Computed values

Calculations on TiTaRu₂ (space group Fm3̄m, #225) with SevenNet-0 (machine-learned potential) (remark: without LO-TO splitting) yield a highest phonon wavenumber at q = 0 (without LO–TO splitting) of 165 cm⁻¹.
With WC, we obtain for ZrMn6Al3As3 (space group P-6m2) a computed energy gap of 0.0 eV.
Calculations on KBiTe₂ (space group R3̄m, #166) (+1.6% biaxial strain in the (0001) plane) with r2SCAN meta-GGA yield a static dielectric constant of 40.
Measurements on NaF (Fm-3m) find a volume of 12.49 Å³/atom (341 K, diffraction). With DFT (PBE), we obtain for B1 NaF a volume per atom of 13 Å³ per atom.
Calculations on VTaNbC3 (space group P3m1) with DFT (PBE) yield an electronic density of states near the Fermi level (within about 0.2 eV) of 0.401 states/eV per atom.
With HSE06@PBE, we obtain for Li2HgGeO4 (space group C2221) a computed minimum direct band gap of 3.018 eV.
With optB86b-vdW, we obtain for Nb₂CSi (space group R3̄m, #166) (remark: doubtful: it includes the strain energy of another functional's geometry) a formation enthalpy of -0.5 eV/atom.
With DFT (PBE), we obtain for PdPtCo2O4 (space group C2/m) a formation enthalpy of -0.9 eV/atom.
Calculations on Y₅Sb₃ (space group P6₃/mcm, #193) (+2% uniaxial strain along [1-100], other dimensions held) with DFT (PBEsol) yield an electronic density of states near the Fermi level (within about 0.4 eV) of 0.778 states/eV per atom, an elastic strain energy of 4.390 meV atom⁻¹ and a uniaxial stress (tension positive) of 2.602 GPa.
With DFT (PBEsol), we obtain for HfTi₄N₅ (space group C2/m, #12) an electronic density of states near the Fermi level (within about 0.2 eV) of 0.401 states/eV per atom.
With r2SCAN+D4, we obtain for calcite CaCO3 (space group R-3c) (+1.6% biaxial strain in the (0001) plane) a me* of 1.72 m₀.
Calculations on InOF (space group Fddd) (+1.5% biaxial strain in the (010) plane) with GLLB-SC yield a computed minimum direct band gap of 3.054 eV.
With r2SCAN meta-GGA, we obtain for In₃GaN₃As (space group Pm, #6) (-2.4% uniaxial strain along [100]) a lattice parameter a of 5.954 angstrom, a unit cell dimension b of 3.606 angstrom, a lattice parameter c of 6.343 angstrom, a density of 6.477 g/cc, a nearest-neighbor distance averaged over all atoms of 2.143 angstrom and a shortest As–neighbor distance in the first coordination shell of 2.361 angstrom.
With rSCAN, we obtain for MoIr (space group Pm-3m) an electronic density of states near the Fermi level (within about 0.2 eV) of 1.831 states/eV per atom, a ⟨vF⟩ of 4.220 10⁵ m/s and an energy per atom referenced to the P3̄m1 structure of 227.7 meV atom⁻¹.
With PET-OMat-S (machine-learned potential), we obtain for FeNiGe₂ (space group Pmc2₁, #26) a wavenumber of the lowest-lying optical phonon at the Brillouin zone centre (negative if imaginary) of 110.7 cm⁻¹.
Calculations on HfTaMoC3 (space group P-3m1) (P-3m1 order with 0% unlike pairs) with r2SCAN meta-GGA yield a density of 12.05 g/cc, a nearest-neighbor distance averaged over all atoms of 2.224 angstrom, a lattice parameter a of 3.179 angstrom and a lattice parameter c of 15.48 angstrom.